orthorhombic CrCl2 (space group No. 58) | r2SCAN+D4 | V/N: 22.4 A^3/atom [experiment: volume = 23.00 Å³/atom (diffraction)]
orthorhombic GeS2 (space group No. 43) | PBE0 (remark: it relaxed far from the starting structure) | calculated VBM–CBM gap: 4.28 eV [experiment: GeS2 (phase not stated): band gap = 3.4 eV]